{"formula": "cubic lanthanum aluminate", "sg": "Pm-3m", "case": "+3% uniaxial deformation along [110], cell otherwise fixed", "xc": "PET-OMAD-S (machine-learned potential)", "energy relative to the unstrained structure [meV/atom]": 10.90, "applied uniaxial stress (σ > 0 for tension) [GPa]": 9.908}
{"formula": "WHfO₅", "sg": "Pm", "case": "under uniaxial strain of +1.2% in the [001] direction", "xc": "DFT-PBEsol", "atomic volume [A^3/atom]": 13.7}
{"formula": "SnGeSeTe", "sg": "Pmn2₁", "case": "under uniaxial strain of +2% in the [001] direction", "xc": "HSE06@PBE", "calculated minimum vertical band gap [eV]": 1.016}
{"formula": "Zr₂HfSiO₈", "sg": "Pmm2", "xc": "DFT-PBE", "theoretical density [g/cm^3]": 6.530, "mean nearest-neighbour distance [Å]": 1.990, "lattice constant a [Å]": 3.485, "cell parameter along the b axis [Å]": 3.513, "lattice constant c [Å]": 10.74, "⟨d_NN⟩ (Si site, 4-fold coordination) [Å]": 1.917}
{"formula": "FeGeSi", "sg": "Fmmm", "xc": "revPBE", "magnetization M [μB per atom]": 0.00}
{"formula": "SbScSe₂Te", "sg": "R3m", "xc": "DFT (LDA)", "calculated minimum vertical band gap [eV]": 0.586}
{"formula": "AlFeSc₂O₆", "sg": "R3", "xc": "PET-OMat-S (machine-learned potential)", "single-crystal elastic constant C44 [GPa]": 86.88}
{"formula": "FeCoB", "sg": "Ima2", "xc": "BLYP", "density of states N(E) averaged over approximately E_F ± 0.2 eV [states/eV per atom]": 0.655, "spin polarisation in the vicinity of the Fermi level [%]": -28.83, "maximum site-projected spin moment [μB]": 2.208}
{"formula": "Co5Ge2Si3", "sg": "P4/mmm", "case": "at 8 GPa", "xc": "DFT-PBEsol", "density of states N(E) averaged over approximately E_F ± 0.2 eV [states/eV per atom]": 0.634, "spin polarisation in the vicinity of the Fermi level [%]": -26.45, "maximum site-projected spin moment [μB]": 0.507}
{"formula": "Ti2SSe3", "sg": "P3m1", "xc": "PBE+D3(BJ)", "density of states N(E) averaged over approximately E_F ± 0.2 eV [states/eV per atom]": 0.291}
{"formula": "IrNiSr₃O₆", "sg": "R-3c", "xc": "PBE+U", "E_form [eV per atom]": -2.29}
{"formula": "LuTa3O9", "sg": "P21/m", "case": "-2.25% biaxial strain in the (100) plane", "xc": "DFT-r2SCAN", "remark": "doubtful", "CBM effective mass [m_e]": 1.58}
{"formula": "iron(II) oxide", "sg": "I-4m2", "case": "at 6 gigapascals", "xc": "DFT (LDA)", "lattice constant a [Å]": 2.999, "lattice constant c [Å]": 4.187, "theoretical density [g/cm^3]": 6.336, "mean nearest-neighbour distance [Å]": 1.829, "minimum distance from Fe to its nearest neighbors [Å]": 1.829, "maximum first-shell bond length around iron [Å]": 1.829, "measured": "FeO (wüstite, NaCl type, Fm-3m) at ambient pressure: density 5.7 g/cm³ (iron-deficient Fe1-xO)"}
{"formula": "V2WMoS8", "sg": "P-6m2", "case": "+1.5% biaxial strain in the (0001) plane, other dimensions held", "xc": "rev-vdW-DF2", "density of states N(E) averaged over approximately E_F ± 0.4 eV [states/eV per atom]": 0.309, "spin polarisation in the vicinity of the Fermi level [%]": -19.59, "maximum site-projected spin moment [μB]": 0.695, "energy relative to the unstrained structure [meV/atom]": 5.809, "mean in-plane stress (negative in compression) [GPa]": 3.650}
{"formula": "Al₃P₂As", "sg": "I-4m2", "xc": "PBE+D3(BJ)", "remark": "without LO-TO splitting", "top zone-centre optical mode [cm-1]": 445}
{"formula": "tellurium diiodide", "sg": "P4₂/mnm", "xc": "r²SCAN+D3(BJ)", "atomic volume [A^3/atom]": 49.1}
{"formula": "In₃Sc₄YN₈", "sg": "Pm", "xc": "DFT-PBE", "remark": "doubtful: it includes the strain energy of another functional's geometry", "E_form [eV per atom]": -0.99}
{"formula": "Sn₈CdMgSe₁₀", "sg": "P3m1", "xc": "DFT-PBEsol", "E_form [eV per atom]": -0.38}
{"formula": "germanium monoxide", "sg": "Cmce", "xc": "DFT-r2SCAN", "CBM effective mass [m_e]": 0.39}
{"formula": "FeMn₃Bi₄O₁₂", "sg": "R3", "xc": "PBE+U", "lattice constant a [Å]": 5.633, "lattice constant c [Å]": 28.13}
{"formula": "AgW", "sg": "Pmma", "xc": "DFT-PBE", "E_form [eV per atom]": 0.67}
{"formula": "Hf4VCr2N7", "sg": "C2/m", "xc": "DFT-PBEsol", "theoretical density [g/cm^3]": 10.99, "mean nearest-neighbour distance [Å]": 2.133, "lattice constant a [Å]": 9.740, "cell parameter along the b axis [Å]": 4.396, "lattice constant c [Å]": 6.886, "∠(a, c) of the conventional cell [deg]": 97.92}
{"formula": "HfZrO4", "sg": "I-4m2", "xc": "DFT-PBEsol", "static relative permittivity": 14.1, "measured": "Hf0.5Zr0.5O2 (alloy, Pca21): static permittivity 33.66 (at 100 kHz, 12 nm ALD ferroelectric film between TiN electrodes, annealed at 500 °C, from butterfly-shaped voltage sweep, capacitance-voltage)"}
{"formula": "MgCePd", "sg": "P-62m", "xc": "PET-OMat-S (machine-learned potential)", "atomic volume [A^3/atom]": 23.0, "measured": "volume 23.25 Å³/atom (diffraction)"}